Calculated properties

Calculations on Al₃P₂As (Imm2) with LDA yield a volume per atom of 21 Å3/atom.
With GGA-PBE, we obtain for intermetallic Ni₃Ag₃Sn₂ (Pmm2) (+1.6% strain along [001], no Poisson relaxation) a density of states N(E) averaged over approximately E_F ± 0.2 eV of 0.615 states/eV per atom, an elastic strain energy of 1.082 meV/atom and an axial stress under uniaxial loading (tensile positive) of 1.519 GPa.
With GGA-PBE, we obtain for Ga₂Al₃P₃As₂ (Cm) (under biaxial strain of -4.5% in the (100) plane, other dimensions fixed) an average distance from each atom to its closest neighbor of 2.329 Å, a minimum first-shell distance around Al of 2.316 Å and a d_max from Al to its first coordination shell of 2.413 Å.
Calculations on barium silicide (BaSi₂) (P4₁32) (in the unit cell of SrSi₂) with r²SCAN (remark: doubtful: the gap is so narrow that the bands may be crossed or inverted) yield a calculated minimum vertical band gap of 0.129 eV. As measured, BaSi2 (Pnma) has a smallest direct gap of 1.39 eV (film, 500 nm, 295 K, direct absorption edge from photocurrent spectrum).
With GGA-PBE, we obtain for Mg₆Zn₂BN (P4/mmm) a ΔH_f of 0.0 eV atom⁻¹.
Calculations on face-centered cubic Ti with MEAM (force field) yield a volume per atom of 18 Å3/atom. Experimentally, Ti (P63/mmc) has a volume of 17.64 Å³/atom (diffraction).
With GGA-PBEsol, we obtain for intermetallic Fe₅Co₃Ni₂ (Cmmm) ((001)-plane biaxial strain: +1%) a net spin moment of 1.9 Bohr magnetons per atom.
With GGA-PBEsol, we obtain for Na2TaNbO6 (R3) a m_e* of 0.61 m₀.
Calculations on strontium palladium oxide (Sr₂PdO₃) (Immm) (under biaxial strain of +3.6% in the (001) plane, other dimensions fixed) with r²SCAN (remark: without LO-TO splitting) yield a maximum zone-center phonon frequency (no LO-TO splitting) of 537 cm^-1.
Calculations on rubidium lanthanum fluoride (RbLaF₄) (R3̄m) ((0001)-plane biaxial strain: +1.6%) with LDA yield a cell length a of 4.218 Å, a c of 21.00 Å, a ρ of 4.624 g/cm³, an average distance from each atom to its closest neighbor of 2.407 Å, a minimum first-shell distance around Rb of 2.739 Å and a d_max from Rb to its first coordination shell of 3.022 Å.
With MACE-MPA-0 (machine-learned potential), we obtain for FeCoB2 (I-4m2) a ΔH_f of -0.4 eV atom⁻¹.
Calculations on rocksalt ZrN (+3% strain along [111], no Poisson relaxation) with PET-OMat-S (machine-learned potential) (remark: without LO-TO splitting) yield a maximum zone-center phonon frequency (no LO-TO splitting) of 440 cm^-1.